First-principles data

Formula & Space group & Method & Volume per atom [Å3/atom] & measured \\
\hline
tetragonal Ba$_5$Al$_3$F$_{19}$ & I4/m, no. 87 & r²SCAN & 14.7 & - \\
triclinic Ag$_2$AsPSe$_4$ & P1, no. 1 & r²SCAN+rVV10 & 25.6 & - \\
CuFeO(PO4) & Pnma & r²SCAN+U & 10.8 & volume = 10.77 Å³/atom (diffraction) \\
Li2B2S5 & Cmcm & r²SCAN & 19.8 & volume = 19.45 Å³/atom (diffraction) \\
uklonskovite (NaMg(SO$_4$)F·2H$_2$O) & - & r²SCAN & 9.6 & volume = 9.78 Å³/atom (diffraction) \\
orthorhombic LiN & Immm, no. 71 & r²SCAN & 8.9 & - \\
Zn4O3S & I-42m & r²SCAN & 13.4 & - \\
AuGaO2 & P63/mmc & r²SCAN & 12.0 & - \\
Hg5SeS4 & P3m1 & r²SCAN+rVV10 & 26.3 & - \\
hexagonal Sr$_4$Zn$_3$F$_{14}$ & P-62m, no. 189 & r²SCAN & 13.4 & Sr4Zn3F14 (Cm): volume = 13.49 Å³/atom (294 K, diffraction) \\
hexagonal Cs$_2$Ni$_3$S$_4$ & P6$_3$/mmc, no. 194 & r²SCAN+rVV10 & 24.3 & - \\
tetragonal PdAlCrO$_6$ & P4$_2$nm, no. 102 & r²SCAN & 9.6 & - \\
monoclinic Mg(BF$_4$)$_2$ & C2/m, no. 12 & r²SCAN+rVV10 & 11.0 & - \\
cubic Na$_3$BiO$_3$ & I-43m, no. 217 & r²SCAN & 15.8 & - \\
tetragonal Na$_4$ReO$_4$N & I4, no. 79 & r²SCAN & 12.5 & - \\
pyrite-type RhTe$_2$ & - & r²SCAN & 22.9 & volume = 22.27 Å³/atom (diffraction) \\
monoclinic ZnW$_2$O$_6$ & Cc, no. 9 & r²SCAN+U & 11.8 & - \\
C15 TaV$_2$ & Fd-3m, no. 227 & r²SCAN & 14.9 & volume = 15.29 Å³/atom (diffraction) \\
trigonal GaGeO$_3$ & P-31m, no. 162 & r²SCAN & 12.4 & - \\
orthorhombic BaTeF$_6$ & Fdd2, no. 43 & r²SCAN & 16.1 & volume = 16.11 Å³/atom (diffraction) \\
trigonal KAg$_2$FeV$_2$O$_8$ & P-3, no. 147 & r²SCAN+U & 13.5 & - \\
rhombohedral NdAlO$_3$ & R-3c, no. 167 & r²SCAN & 10.6 & volume = 10.69 Å³/atom (diffraction) \\
Gd2Hf2O5S2 & I4/mmm & r²SCAN & 16.7 & - \\
trigonal BaRhTeO$_6$ & P312, no. 149 & r²SCAN & 15.3 & - \\
monoclinic CsNa$_2$Be$_6$(BO$_3$)$_5$ & C2, no. 5 & r²SCAN & 11.2 & volume = 11.24 Å³/atom (293 K, diffraction) \\
monoclinic Ti(PO$_4$)F & C2/c, no. 15 & r²SCAN & 12.0 & - \\
GaAlO2 & R-3m & r²SCAN & 10.3 & - \\
Cd3BeTe4 & P-43m & r²SCAN+rVV10 & 31.2 & - \\
orthorhombic La(CN$_2$)F & Cmcm, no. 63 & r²SCAN & 13.3 & - \\
TiP-type ZrAs & P6$_3$/mmc, no. 194 & r²SCAN & 20.5 & volume = 20.16 Å³/atom (diffraction) \\
monoclinic Ti$_7$P$_4$ & C2/m, no. 12 & r²SCAN & 14.8 & - \\
two-layer pseudowollastonite (CaSiO$_3$) & - & r²SCAN & 13.2 & volume = 13.27 Å³/atom (diffraction) \\